Cs2LaBiS4 [P2/m]
functional: r²SCAN
density: 4.843 g/cm3
average nearest-neighbor distance ⟨d_NN⟩: 3.040 Å
unit-cell edge length a: 7.377 Å
cell parameter along the b axis: 4.267 Å
c: 8.448 Å
β (conventional cell): 106.9 °

SrSnO3 [C2/m]
functional: r²SCAN
cell volume per atom: 14.9 A^3/atom
observed: SrSnO3 (Pnma): volume = 13.13 Å³/atom (diffraction)